{"formula": "orthorhombic Pt6Ti5W", "sg": "No. 65", "xc": "r²SCAN-L", "DOS near EF (about ±0.4 eV) [states/eV per atom]": 0.831}
{"formula": "rhombohedral BGaN2", "sg": "No. 160", "xc": "PET-OMat-S (machine-learned potential)", "volume [Å^3/atom]": 8.8}
{"formula": "Ru2Cu3PtAl6", "sg": "P4/mmm", "xc": "HISS", "computed Eg [eV]": 0.00}
{"formula": "trigonal Hg2Mg2SeTe3", "sg": "No. 156", "xc": "HSE", "computed direct band gap [eV]": 0.534}
{"formula": "tetragonal Al4CoFe3", "sg": "No. 123", "case": "at 2 GPa", "xc": "GGA-PBEsol", "net magnetization [Bohr magnetons per atom]": 0.22}
{"formula": "trigonal CuInO5Sc2", "sg": "No. 156", "xc": "MS-B86bl", "remark": "doubtful: it includes the strain energy of another functional's geometry", "ΔEf [eV per atom]": -2.09}
{"formula": "Sc6WO12", "sg": "R-3", "xc": "HSE", "lattice parameter a [Å]": 9.256, "c lattice constant [Å]": 8.738, "mass density [g/cc]": 4.960, "mean nearest-neighbour distance [Å]": 1.994, "shortest O nearest-neighbour distance [Å]": 1.916, "d_max from O to its first coordination shell [Å]": 2.216, "measured": "a = 9.326, c = 8.826 Å (diffraction)"}
{"formula": "Hf2FeAl", "sg": "P4/mmm", "case": "spins parallel", "xc": "PBEsol+SOC", "net magnetization [Bohr magnetons per atom]": 0.22}